Simulation summary

With HSE06 hybrid DFT, we obtain for Cr$_2$Mn [Cmcm] ((010)-plane biaxial strain: +0.8%) a calculated VBM–CBM gap of 0.00 eV.
With r2SCAN meta-GGA, we obtain for theta-aluminum(III) oxide ((001)-plane biaxial strain: +2%) a maximum first-shell Al–neighbour separation r$_{max}$ of 2.028 Å and a (001) out-of-plane strain of -0.904 %.
Calculations on NaAlSe$_2$ [I$\bar{4}$2d] with r²SCAN-L yield an E$_{form}$ of -1.18 eV/atom.
Calculations on TaRhNi2 [I-4m2] with MACE-MPA-0 (machine-learned potential) yield a Hill-averaged shear modulus G$_H$ of 104.0 GPa, a Hill Young's modulus E$_H$ of 271.1 GPa, a single-crystal elastic constant C11 of 335.5 GPa, a single-crystal elastic constant C12 of 203.0 GPa, a single-crystal elastic constant C13 of 171.0 GPa and a single-crystal elastic constant C33 of 310.8 GPa.
With HSE06+BSE, we obtain for MgInGaO4 [R3m] a n$_{BSE}$(589 nm) of 1.980.
Calculations on HfZrRu$_2$Bi$_2$ [P$\bar{4}$m2] (constrained to the HfZrRu$_2$Sb$_2$ lattice) with PET-OMAD-S (machine-learned potential) yield a minimum optical phonon frequency ω$_{min}$ at the Γ point (imaginary modes negative) of 74.60 cm^-1.
With HSEsol, we obtain for Hf2Si [I4/mcm] (+1.2% biaxial strain in the (001) plane) a minimum optical phonon frequency ω$_{min}$ at the Γ point (imaginary modes negative) of 106.4 cm^-1.
With SevenNet-l3i5 (machine-learned potential), we obtain for MgHg4O5 [I4/m] a Hill-averaged shear modulus G$_H$ of 24.06 GPa, a Hill Young's modulus E$_H$ of 65.87 GPa, a single-crystal elastic constant C11 of 92.62 GPa, a single-crystal elastic constant C12 of 60.50 GPa, a single-crystal elastic constant C13 of 103.7 GPa and a single-crystal elastic constant C33 of 196.7 GPa.
With HSE06 hybrid DFT, we obtain for RbFeSe$_2$ [I$\bar{4}$m2] (remark: not the ground state; doubtful: it relaxed to a cell whose proportions differ from the given one's by over 8%) a V/N of 28.7 Å^3/atom.
Calculations on TiCu2Sn [P4/mmm] with HSE06 hybrid DFT yield an E$_{form}$ of -0.14 eV/atom.
Calculations on SrCaPt$_2$Ga [Imm2] ((010)-plane biaxial strain: -0.5%) with GGA-PBEsol yield a near-Fermi-level density of states (DOS, window half-width ≈ 0.2 eV) of 0.400 states/eV per atom, a strain-induced change in total energy of 0.522 meV per atom and an average in-plane stress (tensile positive) of -0.741 GPa.
With r2SCAN meta-GGA, we obtain for BaSrPtZn [R3m] a V/N of 35.4 Å^3/atom.
With GGA-PBEsol, we obtain for Ti$_3$Cu$_4$ [I4/mmm] ((001)-plane biaxial strain: -1%) a calculated VBM–CBM gap of 0.00 eV.
With PET-OMat-S (machine-learned potential), we obtain for ScGaN$_2$ [R$\bar{3}$m] (P = 5 GPa) a V/N of 10.4 Å^3/atom.
When unstrained Mn3Ge (D0_19, P63/mmc) is measured, the ordered moment is 2.4 μB (for Mn, 77 K, composition Mn3.4Ge). Calculations on hexagonal Mn$_3$Ge [P6$_3$/mmc] (+2.4% biaxial (0001) strain at constant perpendicular cell length) with r²SCAN+rVV10 yield a near-Fermi-level density of states (DOS, window half-width ≈ 0.2 eV) of 0.757 states/eV per atom, a spin polarisation near the Fermi level of -42.80 % and a maximum spin magnetic moment on a single atom of 3.660 μB.
Calculations on ZrSe3 [P21/m] (+3% biaxial strain in the (001) plane) with vdW-DF-cx yield a calculated minimum direct band gap of 0.859 eV.
With GGA-PBEsol, we obtain for MgRuIrGa [F$\bar{4}$3m] a near-Fermi-level density of states (DOS, window half-width ≈ 0.2 eV) of 0.857 states/eV per atom, a mean Fermi velocity ⟨v$_F$⟩ of 4.953 10⁵ m/s, a Hill-averaged shear modulus G$_H$ of 86.24 GPa, a Hill Young's modulus E$_H$ of 225.3 GPa, a single-crystal elastic constant C11 of 265.3 GPa and a single-crystal elastic constant C12 of 157.8 GPa.
Calculations on CdHg$_3$O$_4$ [Pm$\bar{3}$m] with DFT-LDA yield a V/N of 13.4 Å^3/atom.
With r2SCAN meta-GGA, we obtain for PbTi2SnO6 [Amm2] (+1.2% biaxial strain in the (001) plane) a (001) out-of-plane strain of -2.804 %.
With AM05, we obtain for Ge$_3$C [R$\bar{3}$m] ((0001)-plane biaxial strain: +1.6%) a near-Fermi-level density of states (DOS, window half-width ≈ 0.2 eV) of 0.068 states/eV per atom.
With HISS, we obtain for Ti5Cu [Cmmm] a near-Fermi-level density of states (DOS, window half-width ≈ 0.2 eV) of 0.696 states/eV per atom.
Calculations on NaAcSbH [P$\bar{6}$m2] with GGA-PBEsol yield a minimum optical phonon frequency ω$_{min}$ at the Γ point (imaginary modes negative) of 67.83 cm^-1.
Calculations on P$_2$Sb$_2$S$_3$ [R$\bar{3}$m] with DFT-LDA yield a near-Fermi-level density of states (DOS, window half-width ≈ 0.2 eV) of 0.259 states/eV per atom.
With r2SCAN meta-GGA, we obtain for InGa$_4$Sb$_5$ [R3m] (+2.4% biaxial (0001) strain at constant perpendicular cell length) a strain-induced change in total energy of 12.56 meV per atom and an average in-plane stress (tensile positive) of 2.635 GPa.
With HISS, we obtain for MoCoPt$_2$ [Cmcm] a near-Fermi-level density of states (DOS, window half-width ≈ 0.4 eV) of 0.321 states/eV per atom, a spin polarisation near the Fermi level of 41.92 % and a maximum spin magnetic moment on a single atom of 2.493 μB.
Calculations on sulfurous anhydride (SO$_2$) [P2$_1$2$_1$2$_1$] (P = 4 GPa) with vdW-DF-C09 yield a calculated VBM–CBM gap of 1.79 eV.
With r2SCAN meta-GGA, we obtain for Sr$_{10}$MgCd [I4/mmm] a single-crystal elastic constant C33 of 16.10 GPa, a single-crystal elastic constant C44 of 10.30 GPa, a polycrystalline Poisson's ratio ν (Hill average) of 0.289, a longitudinal wave velocity of the polycrystalline aggregate of 2.844 km s⁻¹, a shear sound speed (polycrystalline) of 1.550 km s⁻¹ and a θ$_D$ from the mean sound velocity of 140.4 K.
As measured, BaF2 (Fm-3m) has a volume of 19.86 Å³/atom (diffraction). With optB88-vdW, we obtain for orthorhombic BaF2 [Pnma] a V/N of 18.0 Å^3/atom.
Calculations on CaAg2 [Imma] (+1.5% biaxial strain in the (010) plane) with GGA-PBEsol (remark: without LO-TO splitting) yield a highest optical phonon frequency at Γ of 197 cm^-1.
Calculations on LiSn$_2$I$_5$ [C2] (+1% uniaxial deformation along [100]) with GGA-PBEsol yield a static dielectric constant of 29.0.
With GGA-PBEsol, we obtain for potassium lanthanum sulfide (KLaS$_2$) [R$\bar{3}$m] (-1.5% uniaxial deformation along [1$\bar{1}$00]) a static dielectric constant of 12.5.
Calculations on InSbS3 [C2/m] (+1% biaxial strain in the (100) plane) with rVV10 (remark: without LO-TO splitting) yield a highest optical phonon frequency at Γ of 292 cm^-1.